Calculated properties

K2ZrTiO6 in Cm, -0.8% uniaxial strain along [100] | DD-r2SCANH | calculated Eg: 4.9 eV
Pt₅S₅O₃ in Cm | optB86b-vdW | calculated Eg: 0.0 eV
AgGaTe₂ (silver gallium telluride) in I4̄2d | r2SCAN0 | calculated Eg: 2.0 eV [measured: band gap = 1.32 eV (chalcopyrite, direct)]
MgCd₂Zn₃S₆ in P3m1 | GW (G0W0 from PBE) | calculated Eg: 2.5 eV
Ba₂BiTaO₆ in C2/m, uniaxial strain ε = +0.75% along [001] | HSE06 | calculated Eg: 3.5 eV [measured: Ba2BiTaO6 (R-3): band gap = 3.2 eV (film, 40 nm, optical absorption)]
Co₂O in Pnnm | AM05 | calculated Eg: 0.0 eV
ordered IrPSe₀.₇₅S₀.₂₅ in R3 | GW (G0W0 from PBEsol) | calculated Eg: 1.9 eV
NbWS₃Se in P3m1 | r2SCAN-L | calculated Eg: 0.0 eV